Calculated properties

When trigonal Ge₂Si (P3m1, #156) is calculated with GFN1-xTB (tight binding), the volume is 23.5 Å³/atom. We ran DFT (PBE) on tetragonal Na₅MnSO₂ (P4/mmm, #123) and found that its net magnetic moment μ is 0.44 μB/atom. When hexagonal CrP₂ (chromium diphosphide) (P6/mmm, #191) is calculated with DFT (PBEsol) (remark: not the ground state), the volume is 12.5 Å³/atom. We ran DFT (PBE) on orthorhombic PbPdO₂ (lead palladium oxide) (Imma, #74) and found that its volume is 15.8 Å³/atom. In experiments on it, the volume is 15.05 Å³/atom (diffraction). We ran DFT (PBEsol) on selenospinel CuRh₂Se₄ (+1% biaxial strain in the (110) plane, other dimensions held) and found that its avg. NN distance r_NN is 2.424 Å, its shortest Rh–neighbor distance in the first coordination shell is 2.477 Å and its longest Rh–X distance (X = first-shell neighbor) is 2.479 Å. When tetragonal Sr₂ZrSnO₆ (I4/m, #87) (-0.75% biaxial strain in the (100) plane) is calculated with MACE-MPA-0 (machine-learned potential), the volume is 13.9 Å³/atom. We ran DFT (PBE) on tetragonal NaLaZr₂O₆ (P4/mmm, #123) and found that its lowest ω_opt(Γ) (< 0 if imaginary) is -95.13 cm-1. We ran DFT-LDA on AlIn3As4 (P-43m) (+3% shear strain between [110] and [001]) (remark: doubtful: the gap is so narrow that the bands may be crossed or inverted) and found that its calculated band-gap energy is 0.11 eV.